1. MgBe2N2 [P-3m1], at 1.5 GPa: GGA-PBEsol lattice parameter a 2.932 Å, c 5.052 Å, density 3.105 g/cm3, mean nearest-neighbour (NN) spacing 1.847 Å, minimum first-shell coordination distance d_min of Mg 2.196 Å, maximum first-shell Mg–neighbour separation r_max 2.196 Å [measured: MgBe2N2 (P-3m1) at ambient pressure: a = 2.955, c = 5.088 Å (diffraction)]
2. Ti2MoRu [P4/mmm]: GGA-PBEsol lattice parameter a 3.071 Å, c 6.235 Å, density 8.267 g/cm3, mean nearest-neighbour (NN) spacing 2.662 Å
3. AlBAs2 [#115], -1% (001) biaxial strain: GGA-PBEsol lattice parameter a 3.605 Å, c 5.451 Å, density 4.398 g/cm3, mean nearest-neighbour (NN) spacing 2.201 Å, minimum first-shell coordination distance d_min of Al 2.397 Å, maximum first-shell Al–neighbour separation r_max 2.397 Å
4. Ga2AlSb3 [#119]: GGA-PBEsol lattice parameter a 4.345 Å, c 18.34 Å, density 5.102 g/cm3, mean nearest-neighbour (NN) spacing 2.653 Å
5. Ge2Si [#141]: GGA-PBEsol lattice parameter a 3.962 Å, c 16.76 Å, density 4.376 g/cm3, mean nearest-neighbour (NN) spacing 2.410 Å, minimum first-shell coordination distance d_min of Ge 2.410 Å, maximum first-shell Ge–neighbour separation r_max 2.452 Å
6. lanthanum nickel borocarbide [#139]: r²SCAN lattice parameter a 3.781 Å, c 9.757 Å, density 6.902 g/cm3, mean nearest-neighbour (NN) spacing 1.897 Å [measured: a = 3.801 Å (298 K)]
7. ordered AlP0.5As0.5 [#156], +1.2% (0001) biaxial strain: GGA-PBEsol lattice parameter a 3.979 Å, c 6.423 Å, density 3.015 g/cm3, mean nearest-neighbour (NN) spacing 2.404 Å, minimum first-shell coordination distance d_min of P 2.379 Å, maximum first-shell P–neighbour separation r_max 2.410 Å
8. rutile osmium(IV) oxide, +1% (001) biaxial strain: GGA-PBEsol lattice parameter a 4.499 Å, c 3.160 Å, density 11.54 g/cm3, mean nearest-neighbour (NN) spacing 1.957 Å, minimum first-shell coordination distance d_min of Os 1.957 Å, maximum first-shell Os–neighbour separation r_max 1.998 Å [measured: unstrained OsO2 (tetragonal, P42/mnm): a = 4.51, c = 3.19 Å, density 11.37 g/cm³ (294 K)]
9. 1T-LiTiS2 [P-3m1]: GGA-PBEsol lattice parameter a 3.383 Å, c 6.156 Å, density 3.237 g/cm3, mean nearest-neighbour (NN) spacing 2.465 Å, minimum first-shell coordination distance d_min of Li 2.532 Å, maximum first-shell Li–neighbour separation r_max 2.532 Å [measured: a = 3.459, c = 6.188 Å (hexagonal layered, powder)]
10. epsilon-tantalum mononitride [#189]: r²SCAN lattice parameter a 5.199 Å, c 2.911 Å, density 14.25 g/cm3, mean nearest-neighbour (NN) spacing 2.082 Å [measured: a = 5.191, c = 2.906 Å (ε, hexagonal), density 14.1 g/cm³ (hexagonal, directly measured, not X-ray density)]
11. WMoCSi [#156]: GGA-PBEsol lattice parameter a 2.961 Å, c 6.502 Å, density 10.76 g/cm3, mean nearest-neighbour (NN) spacing 2.277 Å
12. O3-NaRhO2: GGA-PBEsol lattice parameter a 3.126 Å, c 15.28 Å, density 6.083 g/cm3, mean nearest-neighbour (NN) spacing 2.142 Å, minimum first-shell coordination distance d_min of O 2.063 Å, maximum first-shell O–neighbour separation r_max 2.063 Å [measured: a = 3.097, c = 15.527 Å (diffraction)]
13. LuAuSn [F-43m]: GGA-PBEsol lattice parameter a 6.558 Å, density 11.56 g/cm3, mean nearest-neighbour (NN) spacing 2.840 Å [measured: a = 6.565 Å (MgAgAs type)]
14. rock-salt ZrC [Fm-3m], at 4 GPa: GGA-PBEsol lattice parameter a 4.646 Å, density 6.836 g/cm3, mean nearest-neighbour (NN) spacing 2.323 Å, minimum first-shell coordination distance d_min of C 2.323 Å, maximum first-shell C–neighbour separation r_max 2.323 Å, volumetric strain -1.624 % [measured: ZrC (Fm-3m) at ambient pressure: a = 4.7 Å; ZrC (cubic, NaCl-type, Fm-3m) at ambient pressure: density 6.51 g/cm³ (X-ray density)]
15. AlB2-type yttrium diboride, -1.2% (0001) biaxial strain: GGA-PBEsol lattice parameter a 3.235 Å, c 3.845 Å, density 5.268 g/cm3, mean nearest-neighbour (NN) spacing 2.138 Å, minimum first-shell coordination distance d_min of Y 2.680 Å, maximum first-shell Y–neighbour separation r_max 2.680 Å [measured: unstrained YB2 (AlB2 type, P6/mmm): a = 3.298 Å, density 5.07 g/cm³ (calculated from lattice constants, X-ray density)]
16. 2H-tin(IV) sulfide [#164], -3% (0001) biaxial strain: PBE+D3(BJ) lattice parameter a 3.558 Å, c 5.930 Å, density 4.670 g/cm3, mean nearest-neighbour (NN) spacing 2.553 Å, minimum first-shell coordination distance d_min of S 2.553 Å, maximum first-shell S–neighbour separation r_max 2.553 Å [measured: unstrained SnS2 (CdI2 type, P-3m1): a = 3.639, c = 5.884 Å; unstrained SnS2 (P-3m1): density 4.49 g/cm³]